Calculated properties

trigonal Sc2In3AlN6 (space group No. 156), Ti on the Sc site (Ti_Sc) (site 1 of 2), 1/6 substitution | DFT-r2SCAN | lattice constant a: 3.181 Å | lattice constant c: 15.65 Å | mean distance from the doped site to its 6 nearest neighbours: 2.169 Å | change in volume per atom: -1.026 %
monoclinic In4AlP2As3 (space group No. 5) | PET-OMAD-S (machine-learned potential) (remark: without LO-TO splitting) | highest zone-center phonon frequency: 402 cm⁻¹
Sc2AlN3 (space group P2/m) | DFT-PBE | shear modulus (Hill average): 153.7 GPa | Young's modulus (Hill average): 369.4 GPa | Poisson's ratio (Hill average): 0.201
triclinic SiGe3N4O2 (space group No. 1) | DFT (LDA) | transverse speed of sound in a polycrystal: 4.021 km/s | elastic Debye temperature: 561.2 K
rhombohedral SnZnSe2 (space group No. 160), neutral Sn vacancy (V_Sn), 28-atom host supercell, chemical potentials taken from the elemental phases | PBE+D3(BJ) | formation energy: 1.74 eV
triclinic Na4CuPdF8 (space group No. 2) | DFT-PBEsol (remark: doubtful: the cell and its end members may not have kept one structure) | energy of mixing from Na2CuF4 and Na2PdF4 in the P21/c structure: 18.68 meV/atom
trigonal SnSi5C6 (space group No. 156) | DFT (LDA) | computed widest gap near the Fermi level: 0.780 eV | computed gap between filled and empty levels: 0.780 eV
tetragonal MgCdO2 (space group No. 115) | RPBE | volume: 15.0 Å³ per atom
rhombohedral silver indium telluride (space group No. 160), (11-20) face, film thickness 7.0 Å | DFT-PBE | surface energy: 0.20 J/m²
trigonal Ga2AlAs2Sb (space group No. 156), (11-20) face, film thickness 8.3 Å | PET-OMat-S (machine-learned potential) | surface energy: 0.51 J/m²
trigonal In2PSb (space group No. 156), (11-20) face, film thickness 8.9 Å | WC | ionization potential: 4.86 eV
SrCuO2 (space group Cmcm), neutral O vacancy (6-fold site), 32-atom cell, from the pure elements | SevenNet-0 (machine-learned potential) | formation energy: 3.61 eV
demicheleite-(I) (bismuth sulfoiodide) | HSE06@PBE | computed widest gap near the Fermi level: 2.599 eV | computed gap between filled and empty levels: 2.599 eV [measured: band gap 1.59 eV]
CdHgSeTe (space group R3m), (11-20) surface, 6.7 Å film | AM05 | surface energy: 0.25 J/m²
monoclinic SrSnO2 (space group No. 11), (010) face, film thickness 4.4 Å | DFT-PBEsol | mean distance to the nearest neighbour: 2.135 Å | distance between the film's outermost nuclei: 2.929 Å | shortest distance between two atoms: 2.029 Å
monoclinic LaMn2Ir2As12 (space group No. 12) | DFT-r2SCAN | computed band gap: 0.00 eV
monoclinic Ge4SnSiN8 (space group No. 6) | PBE+D3(BJ) (remark: doubtful: it includes the strain energy of another functional's geometry) | formation energy: -0.17 eV per atom
CdCl2-type magnesium chloride, freestanding sheet, 2L | r2SCAN+D3(BJ) | cleavage energy: 0.21 J/m²
monoclinic SbNbCl8 (space group No. 3) | HSE06@PBE | computed band gap: 2.58 eV
cubic cadmium selenide (space group No. 216), (110) face, film thickness 11.0 Å | HSE06@PBE | computed smallest direct gap: 1.913 eV [measured: bulk CdSe (zincblende, F-43m): band gap 1.7 eV (300 K)]
rhombohedral WSSe (space group No. 160), freestanding sheet, 2L | PBE+D3(BJ) (remark: doubtful) | electron affinity: 3.28 eV
cinnabar mercury telluride, (10-10) face, film thickness 17.8 Å | DFT-r2SCAN | electron affinity: 4.16 eV [measured: HgTe (F-43m): electron affinity 5.5 eV]
rhombohedral In4GaSb5 (space group No. 160), Te on the Sb site (Te_Sb) (site 1 of 5), with 20% tellurium | DFT (LDA) (remark: doubtful) | density of states within about 0.4 eV of the Fermi level: 0.258 states/eV per atom
monoclinic TiNbAl6 (space group No. 12), neutral Al vacancy (V_Al) (next to 8 Al, 1 Nb and 3 Ti), 24-atom supercell | DFT-r2SCAN | mean outward shift of the defect site's first shell of neighbours: -0.032 Å | largest shift of a host atom: 0.101 Å